We ran B3LYP on BaLuO6Cl (P312) and found that its calculated bandgap is 3.27 eV. We ran HSE06 hybrid DFT on ZnS (P4_2/mnm) and found that its calculated direct gap Eg,dir is 3.524 eV. When ZnS (zinc blende, F-43m) is measured, the band gap is 3.7 eV. We ran r2SCAN+D3(BJ)-ATM on GaAl4N5 (Imm2) (remark: without LO-TO splitting) and found that its maximum zone-center phonon frequency (no LO-TO splitting) is 808 cm^-1. We ran r2SCAN meta-GGA on Mg2LaAgF8 (I4/mmm) and found that its heat of formation is -3.42 eV per atom. When Cd2HgS2Te (P3m1) is calculated with r2SCAN meta-GGA (remark: without LO-TO splitting), the maximum zone-center phonon frequency (no LO-TO splitting) is 286 cm^-1. We ran rev-vdW-DF2 on HfZr2S2Se4 (P3m1) and found that its heat of formation is -1.54 eV per atom. We ran evGW0@PBEsol on α-MoTe2 (+4.5% shear deformation between [1-100] and [0001]) and found that its calculated direct gap Eg,dir is 1.396 eV. As measured, unstrained MoTe2 (P63/mmc) has a smallest direct gap of 1.06 eV (spectroscopic ellipsometry). We ran MS-B86bl on Sn2TiSe6 (C2/m) and found that its density of states N(E) averaged over approximately EF ± 0.2 eV is 0.235 states/eV per atom.